Simulation summary

According to HSE06@PBE, MgHg3S3Se [Pm, no. 6] has a calculated lowest direct band-gap energy E_dir of 0.817 eV.

According to DFT-PBEsol, Ni3CuAl4 [P4/mmm] (+3% uniaxial strain along [001]) has an average Poisson strain of -1.084 %.

At the DFT-PBE level, a sheet of ScAsSe2Te (remark: doubtful) shows an E_vac − E_CBM of 5.17 eV.

According to DFT-PBE, Ba2CaMnP3 [Cmce] has an E_f of -0.91 eV atom⁻¹.

At the DFT-PBEsol level, GeHf3C3Sn [P3m1, no. 156] (at 6 GPa) shows an average DOS within approximately ±0.2 eV of the Fermi level of 0.130 states/eV per atom.

At the PET-MAD-S 1.6 (machine-learned potential) level, Rh2Al5 [P63/mmc] (+1.5% biaxial strain in the (10-10) plane) shows an atomic volume of 15.4 Å3/atom.

At the DFT-PBEsol level, hexagonal diamond (C) shows an atomic volume of 5.6 Å3/atom. In the lab, C (P63/mmc) shows a volume of 5.56 Å³/atom (diffraction).

According to DFT-HSE06, a 2D form of WMoS2Se2 (both in-plane lattice constants changed by +1.6%) has a calculated lowest direct band-gap energy E_dir of 2.057 eV.